DFT results

[HSE06] Sc6CuTeSe (P-62c, hexagonal): density of states within about 0.4 eV of the Fermi energy = 0.700 states/eV per atom
[r2SCAN+rVV10] KAlO2 (Pbca, orthorhombic): volume = 14.1 Å^3/atom; vs observed: volume = 14.35 Å³/atom (diffraction)
[PBEsol] Sn5STe4 (Imm2): calculated band gap = 0.00 eV
[HSE06] CdZn4S2Se3 (Imm2, orthorhombic), -3% equibiaxial strain in (100), other strain components zero: nearest-neighbor distance averaged over all atoms = 2.378 Å, shortest bond length from Se to its first coordination sphere = 2.406 Å, first-shell Se bond distance (max.) = 2.575 Å
[TASK] Zn2Cd2S3Se (Pmm2, orthorhombic): harmonic average of the effective mass of holes over crystal directions = 0.434 m0
[PBEsol] AlB2P2Sb (P3m1, trigonal) (remark: without LO-TO splitting): highest optical phonon frequency at Γ = 706 cm⁻¹
[LDA] NaSrSb (P63/mmc), +1% uniaxial strain along [1-100]: total energy per atom referenced to zero strain = 0.169 meV atom⁻¹, uniaxial normal stress (compression negative) = 0.173 GPa
[PET-OMat-S (machine-learned potential)] FeCuSb2O6 (R3, rhombohedral) (remark: without LO-TO splitting): highest optical phonon frequency at Γ = 609 cm⁻¹
[HSE06] PbVO3 (P21/m, monoclinic): largest on-site spin moment = 1.022 Bohr magnetons
[HSE06] Sn3Ge3Si2 (R3m, rhombohedral): density of states within about 0.2 eV of the Fermi energy = 0.088 states/eV per atom
[PBEsol] Li3SbO4 (I4/mmm, tetragonal): density = 4.654 g/cm3, nearest-neighbor distance averaged over all atoms = 2.016 Å, a-axis length = 4.149 Å, length of lattice vector c = 8.565 Å, mean distance d_avg of the 6 nearest atoms from the Sb site = 2.019 Å
[SevenNet-l3i5 (machine-learned potential)] Mg6TiSe8 (Fm-3m, cubic): GH = 27.01 GPa, VRH Young's modulus = 69.24 GPa, elastic tensor component C11 = 89.51 GPa, elastic tensor component C12 = 34.60 GPa, elastic tensor component C44 = 26.71 GPa, Poisson's ratio from the Hill-averaged bulk and shear moduli = 0.282
[HSE06] VSn2PtSe8 (P3m1, trigonal), +1.6% uniaxial deformation along [0001], cell otherwise fixed: calculated band gap = 0.00 eV
[AM05] Sc2GeO5 (C2/c, monoclinic), +2% uniaxial deformation along [010], cell otherwise fixed (remark: doubtful): harmonic average of the effective mass of holes over crystal directions = 2.786 m0
[PBEsol] RbOsF6 (R-3m) (remark: doubtful: two programs disagree under PBEsol): enthalpy of formation = -2.17 eV atom⁻¹
[PBEsol] LaOsAl4 (Pmma, orthorhombic), +1.2% biaxial strain parallel to (010): calculated band gap = 0.00 eV